How well do first-principles methods describe tetragonal Rb2KScF6?

Lattice constant c
- lab: 9.016 Å (240 K, diffraction)
- calculated, r²SCAN: 9.163 Å

Highest zone-center phonon (calculated without LO-TO splitting)
- lab: 506 cm⁻¹ (Raman scattering)
- calculated, r²SCAN: 507 cm⁻¹

Lattice constant a
- lab: 6.366 Å (240 K, diffraction)
- calculated, r²SCAN: 6.297 Å